Computed values

NaMnCl3 (space group R-3) | r2SCAN+U+rVV10 (remark: the magnetic order is undecided) | net moment 0.0 μB per atom
Ruddlesden-Popper Ba2PbO4 (space group I4/mmm) | r2SCAN0 | volume 17 Å³ per atom [measured: volume 17.44 Å³/atom (diffraction)]
HfIr2Zn (space group Fm-3m) | Ziman's formula (on r2SCAN's electron-phonon coupling, with PBEsol's spin-orbit correction) | rise of the phonon-limited resistivity with temperature at 300 K in r2SCAN, with any correction for spin-orbit coupling 0.352 % per K
Fe2O2(TeO3) (space group P21/c), gap: own, wavelength: 413, thickness: 200 | r2SCAN+U with independent particles and r2SCAN+U's gap | spread of the onset of absorption between polarisations 0.04 eV | absorption coefficient at 413 nm 15.61 per μm | limiting solar efficiency of a film 200 nm thick 9.8 % | electronic permittivity by independent particles 5.45
MgFeGaO4 (space group Imma) | Boltzmann equation in r2SCAN+U | share of the lattice thermal conductivity that is tunnelling between modes at 300 K by the Boltzmann equation in r2SCAN+U 2.45 % | mean width of the phonons, as a share of their frequency, at 300 K by the Boltzmann equation in r2SCAN+U 1.60 %
Sc5P4S (space group I4/m) | r²SCAN | phonon-limited resistivity at 300 K along the best direction in r2SCAN 13.43 μΩ cm | ratio of the highest to the lowest resistivity by direction in r2SCAN 1.07 | phonon-limited resistivity at 77 K by Ziman's formula in r2SCAN 1.01 μΩ cm | rise of the phonon-limited resistivity with temperature at 300 K 0.418 % per K | Drude lifetime of the electrons at 300 K in r2SCAN 25.2 fs | plasma energy in r2SCAN 3.71 eV
BiInSe3 (space group P21/m) | AMSET without the carriers' screening of phonons (r2SCAN's bands fitted to HSE06's, with spin-orbit coupling) | mobility of electrons at 600 K by AMSET 23 cm²/(V s) | peak power factor with electrons at 600 K by AMSET 3.4 μW/(cm K²) | Seebeck coefficient with 10¹⁹ electrons per cm³ at 600 K by AMSET -274 μV/K | peak figure of merit with electrons at 600 K for an assumed lattice 0.18 | mobility of electrons at 600 K by AMSET along the second-best axis 12 cm²/(V s) | rate at which polar phonons scatter electrons in the pure crystal at 600 K 183.0 per ps
Sr3MgTa2O9 (space group P-3m1) | r²SCAN | bulk modulus 155 GPa
Sr4Tl2N (space group I41/amd) | r²SCAN | volume 30 Å³ per atom
In2S3 (space group Imm2) | HSE06 (remark: without LO-TO splitting) | top optical phonon 366 cm⁻¹ [measured: In2S3 (beta, I41/amd): highest zone-centre phonon 368 cm⁻¹ (300 K, Raman)]
Ba2NiUO6 (space group Fm-3m) | r2SCAN+U | energy of formation -2.9 eV per atom
CsTeF5 (space group Pnma) | r2SCAN+rVV10 | shear modulus 7 GPa | Young's modulus 19 GPa